{"formula": "Co₂TiAl₄", "sg": "Cm", "xc": "r²SCAN", "density [g/cm³]": 4.886, "mean distance to the nearest neighbour [Å]": 2.497, "lattice constant a [Å]": 9.162, "lattice constant b [Å]": 2.849, "lattice constant c [Å]": 7.133, "β of the conventional cell [°]": 92.54}
{"formula": "MoSSe", "sg": "P6̄m2", "case": "under an applied pressure of 3 GPa", "xc": "GFN1-xTB (tight binding)", "remark": "doubtful: it relaxed to a cell whose proportions differ from the given one's by over 8%; without LO-TO splitting", "top optical phonon [cm⁻¹]": 400, "experiment": "MoSSe (Janus 2H-type monolayer, P3m1): highest zone-centre phonon = 444 cm⁻¹ (monolayer, 10 K, Raman)"}
{"formula": "SrAl2ZrO6", "sg": "I-42m", "xc": "rigid-ion Morse (force field)", "volume [Å³ per atom]": 10}
{"formula": "In₄Te₂SeS", "sg": "P3m1", "xc": "PBE+D3(BJ)", "bulk modulus [GPa]": 25}